Computed values

With PBEsol, we obtain for Ge2Mg2SeS2Te (space group Cm) a formation enthalpy of -0.7 eV atom⁻¹.
With PBEsol, we obtain for a neutral C interstitial in ScAg3Al2 (space group P63/mmc) (36-atom cell, from the pure elements) a formation energy of 0.9 eV.
Calculations on the (110) Ti4MoBi surface (space group C2/m) (12.9-Å-thick slab) with HSEsol yield a workfunction of 3.9 eV.
With r²SCAN, we obtain for Ti5MnPt6 (space group Immm) a D(E) averaged from about 0.4 eV below to about 0.4 eV above EF of 0.729 states/eV per atom, an electron spin polarization in an energy window around EF of 1.36 % and a largest local magnetic moment (spin contribution) of 4.017 μ_B.
Calculations on Ta substituting for Cr (Ta(Cr)) in hexagonal CrSi2 (1 in every 9 substituted) with r2SCAN+rVV10 yield a M_tot per cell of 0.938 μ_B and a largest local magnetic moment (spin contribution) of 0.324 μ_B.
With rVV10, we obtain for an isolated sheet of VPtSe3Te (space group Pm) (2 layers thick) a theoretical E_gap of 0.0 eV.
Calculations on the (11-20) Ba2Pt surface (space group R-3m) (11.3-Å-thick slab) with HSE06 yield a theoretical E_gap of 0.0 eV.
Calculations on the (100) surface of Sr2PbGe2 (space group Cmmm) (4.0 Å film) with r²SCAN yield a nearest-neighbor distance averaged over all atoms of 2.935 Å, a film thickness measured between the outermost atomic centers of 2.751 Å and a minimum interatomic distance of 2.454 Å.
Calculations on As substituting for Se (site 3 of 3) in Ta2PdSe6 (space group C2/m) (1 in 30) with r2SCAN+D3(BJ) yield an energy of substitution of 1.4 eV.
Calculations on Pb substituting for In (Pb(In)) (next to 4 As) in In3Ga3As5Sb (space group Pmm2) (1 in every 6 substituted) with HSE06 yield a theoretical E_gap (HOMO-LUMO) of 0.000 eV.
With AM05, we obtain for Hf substituting for Ca (Hf(Ca)) in CaPt4Si2 (space group P42/mnm) (1 in every 4 substituted) (remark: doubtful: it includes the strain energy of another functional's geometry) an energy of substitution of 0.9 eV.
With EAM (force field), we obtain for W5MoAlNi (space group Pmm2) a S-wave velocity of the polycrystalline material of 2.837 km/s and a Debye characteristic temperature from elastic data of 374.1 K.
With PBEsol, we obtain for the (110) TiNbC2 surface (space group P4/mmm) (6.6-Å-thick slab) a D(E) averaged from about 0.2 eV below to about 0.2 eV above EF of 0.240 states/eV per atom.
Calculations on the (0001) AmCl3 surface (space group P63/m) (6.2-Å-thick slab) with PBEsol (remark: doubtful: the result may have an error that comes from the set-up or the analysis) yield a largest local magnetic moment (spin contribution) of 5.964 μ_B.
With BLYP, we obtain for Li substituting for Hf in rock-salt HfN (space group Fm-3m) (25% Li) a D(E) averaged from about 0.4 eV below to about 0.4 eV above EF of 0.120 states/eV per atom.
With HSE06, we obtain for Bi substituting for Al in RuAl2 (space group Fddd) (1 in 16) (remark: doubtful: it includes the strain energy of another functional's geometry) an energy of substitution of 4.5 eV.
Calculations on Ti substituting for Mn (Ti(Mn)) in L12 MnPt3 (space group Pm-3m) (1 in every 8 substituted) with r²SCAN (remark: doubtful) yield a D(E) averaged from about 0.4 eV below to about 0.4 eV above EF of 0.657 states/eV per atom.
Calculations on the (110) TiIr2In surface (space group P4/mmm) (8.4-Å-thick slab) with r²SCAN yield a theoretical E_gap of 0.0 eV.
With PBEsol, we obtain for Ag9Cu (space group P4/mmm) a D(E) averaged from about 0.2 eV below to about 0.2 eV above EF of 0.278 states/eV per atom, an arithmetic mean of the Voigt and Reuss shear moduli of 38.56 GPa, a VRH-averaged elastic modulus E of 104.7 GPa, an elastic constant C11 of 186.8 GPa, an elastic constant C12 of 71.93 GPa and an elastic constant C13 of 109.8 GPa.
With r²SCAN, we obtain for S substituting for Se (S(Se)) (2-fold site) in Ga5P3Se3 (space group Pm) (1 in every 9 substituted) a lattice parameter a of 3.854 Å, a unit cell dimension b of 11.53 Å, a lattice parameter c of 5.507 Å, a mean distance between the dopant and its 2 nearest neighbours of 2.226 Å and a ΔV_atom/V_atom of -0.607 %.
With MACE-MPA-0 (machine-learned potential), we obtain for the (001) TiNiSi-type TiPtGe surface (11.2-Å-thick slab) a surface energy γ of 1.7 J/m2.
With vdW-DF2, we obtain for the (010) K2S2O5 surface (space group P21/m) (12.3-Å-thick slab) an EA of 2.9 eV.
Calculations on CaMg2Ag4 (space group I4/mmm) with PBEsol yield a D(E) averaged from about 0.4 eV below to about 0.4 eV above EF of 0.363 states/eV per atom.
With r²SCAN, we obtain for ZnWO4 (space group I41/a) an atomic volume of 11 A^3/atom. As measured, ZnWO4 (P2/c) has a volume of 11.07 Å³/atom (293 K, diffraction).
With rev-vdW-DF2, we obtain for 1T-SiTe2 a D(E) averaged from about 0.4 eV below to about 0.4 eV above EF of 0.529 states/eV per atom.
With HSE06, we obtain for the (001) YCo2In surface (space group Pmma) (21.2-Å-thick slab) (remark: doubtful) a workfunction of 4.2 eV.
Calculations on MgS (space group P42/mnm) with r²SCAN yield an atomic volume of 24 A^3/atom. In the lab, MgS (Fm-3m) shows a volume of 17.61 Å³/atom (diffraction).
Calculations on the (110) Rb2AcOsO6 surface (space group Fm-3m) (12.3-Å-thick slab) with r²SCAN yield a surface energy γ of 0.8 J/m2.
With PBEsol, we obtain for Ga5N2PAs2 (space group R3m) an elastic constant C44 of 44.02 GPa, a Poisson's ratio from the Hill-averaged bulk and shear moduli of 0.297, a hardness (Vickers, empirical estimate) of 6.563 GPa, a vL (polycrystal) of 5.312 km/s, a S-wave velocity of the polycrystalline material of 2.855 km/s and a Debye characteristic temperature from elastic data of 366.5 K.
Calculations on the (10-10) KFeMo2O8 surface (space group P-3m1) (9.8-Å-thick slab) with PBEsol+SOC (remark: doubtful: it includes the strain energy of another functional's geometry) yield a surface energy γ of 1.6 J/m2.
With r²SCAN, we obtain for a neutral Ge antisite on the Al site (Ge(Al)) in BaAlGe (space group P-6m2) (24-atom supercell) a D(E) averaged from about 0.4 eV below to about 0.4 eV above EF of 0.456 states/eV per atom.
Calculations on the (100) Fe5Pt5Pd2 surface (space group C2/m) (18.1-Å-thick slab) with PBEsol yield a nearest-neighbor distance averaged over all atoms of 2.578 Å, a film thickness measured between the outermost atomic centers of 16.66 Å and a minimum interatomic distance of 2.462 Å.